| Compound | Symmetry | System | Theory | Remark | Result | observed |
|---|---|---|---|---|---|---|
| tetragonal K3Cd2Cl7 | I4/mmm | -1.5% biaxial strain in the (100) plane | MACE-MPA-0 (machine-learned potential) | - | atomic volume 30 A^3/atom | - |
| Mg3ZnS4 | R-3m | at 6 GPa | PBEsol | - | atomic volume 16 A^3/atom | - |
| tetragonal Ba3Ru2O7 | I4/mmm | -1% uniaxial strain along [001] | MACE-MPA-0 (machine-learned potential) | - | E_strain 0.586 meV per atom; applied uniaxial stress (σ > 0 for tension) -1.274 GPa | - |
| hexagonal MgScInC | P-6m2 | - | rev-vdW-DF2 | - | N(E) within ~0.2 eV of EF 0.531 states/eV per atom | - |
| tetragonal Sr2ZrTiO6 | P4mm | - | PBEsol | - | a-axis lattice constant 4.000 Å; lattice constant c 8.141 Å; theoretical density 5.231 g/cc; average nearest-neighbour interatomic distance 2.100 Å | - |
| rhombohedral ZnHfO3 | R3c | -1% biaxial strain in the (11-20) plane | SevenNet-l3i5 (machine-learned potential) | - | atomic volume 12 A^3/atom | - |
| trigonal LaYO3 | P3m1 | - | vdW-DF-cx | - | computed Eg^dir 4.361 eV | - |
| TaCrP8 | C2 | - | PBEsol | - | N(E) within ~0.2 eV of EF 0.256 states/eV per atom | - |
| HfZr3O8 | P-4m2 | +2.25% shear strain between [001] and [110] | PBE0@PBE | - | computed Eg^dir 6.899 eV | - |
| Ga4P3Sb | Amm2 | on the lattice of In4P3Sb | PBE+SOC | - | computed bandgap 0.0 eV | - |
| tetragonal La2ScAlO6 | P4/mmm | - | PET-OMat-S (machine-learned potential) | without LO-TO splitting | highest-frequency Γ mode without LO–TO splitting 725 1/cm | - |
| tetragonal TaTe4 | P4/mcc | -3.6% biaxial strain in the (001) plane, other dimensions held | PBE | - | computed bandgap 0.0 eV | unstrained TaTe4 (P4/mcc): band gap = 0 eV (metallic, no gap) |
| ScSbTe2Se | - | sheet | PBE | - | computed Eg^dir 1.242 eV | - |
| Al4Se3S | P3m1 | - | PBE+D3(BJ) | - | me* 0.76 m_e | - |
| Al3PAs2 | Imm2 | on the lattice of Ga3PAs2 | PBEsol | doubtful | me* 0.31 m_e | - |
| beta-Ge3N4 | P6_3/m | +1.2% biaxial strain in the (0001) plane | PBE | - | E_strain 4.323 meV per atom; average in-plane stress (tensile positive) 4.412 GPa | - |
| tetragonal CuBeP | P4/nmm | - | PBE | - | theoretical density 4.708 g/cc; average nearest-neighbour interatomic distance 2.243 Å; a-axis lattice constant 3.542 Å; lattice constant c 5.822 Å; average nearest-neighbor distance at the 9-coordinate Cu site 2.683 Å | - |
| hexagonal AlBNAs | P-6m2 | +1% biaxial strain in the (0001) plane | LDA | doubtful | hole effective mass (harmonic mean over directions) 0.224 m_e | - |
| monoclinic Ga2GeSiO7 | Cm | - | LDA | - | atomic volume 11 A^3/atom | - |
| 2H-BaMnO3 | P6_3/mmc | +1.5% biaxial strain in the (0001) plane | PBEsol | - | atomic volume 14 A^3/atom | unstrained BaMnO3 (P63/mmc): volume = 13.54 Å³/atom (diffraction) |
| Ti3Co3SnSi2 | P-62m | - | MACE-MPA-0 (machine-learned potential) | - | min. optical phonon freq. at Γ (imag. as negative) 105.8 1/cm | - |
| Te | Pmc21 | - | LDA | - | N(E) within ~0.2 eV of EF 0.554 states/eV per atom; avg. Fermi velocity vF 11.08 10⁵ m/s | - |
| Zr3Ge3N8 | R-3m | - | r2SCAN | - | theoretical density 5.998 g/cc; average nearest-neighbour interatomic distance 1.981 Å; a-axis lattice constant 6.212 Å; average nearest-neighbor distance at the 6-coordinate Zr site 2.183 Å | - |
| rhombohedral GaInPSb | R3m | -1.6% uniaxial strain along [0001] | PBEsol | - | min. optical phonon freq. at Γ (imag. as negative) 43.52 1/cm | - |
| PrSc3B4O12 | R32 | - | PBEsol | - | formation energy -3.1 eV per atom | - |
| tetragonal ordered InAs0.5P0.5 | P-4m2 | - | r2SCAN | - | formation energy 0.1 eV per atom | - |
| monoclinic Ga2AlAs3 | Cm | -1.5% uniaxial strain along [100] | MACE-MPA-0 (machine-learned potential) | - | E_strain 1.588 meV per atom; applied uniaxial stress (σ > 0 for tension) -1.439 GPa | - |
| tetragonal TiMoRh3Co3 | P4mm | - | PET-OMat-S (machine-learned potential) | - | Hill shear modulus 126.6 GPa; Young's modulus (Voigt–Reuss–Hill average) 318.6 GPa; elastic stiffness coefficient c11 334.3 GPa; elastic stiffness coefficient c12 166.8 GPa; elastic stiffness coefficient c13 160.7 GPa; elastic stiffness coefficient c33 332.5 GPa | - |
| rhombohedral CrNbC2 | R-3m | - | r2SCAN | - | net magnetization 0.5 μB per atom | - |
| cubic Sr2ScReO6 | Fm-3m | +2.25% biaxial strain in the (001) plane | PW91 | - | N(E) within ~0.2 eV of EF 0.426 states/eV per atom | - |
| tetragonal CaMgCl4 | P4/mmm | - | PBEsol | - | computed bandgap 3.2 eV | - |
| Ti2NbWCo8 | Pmm2 | +2% biaxial strain in the (010) plane | r2SCAN | - | net magnetization 1.0 μB per atom | - |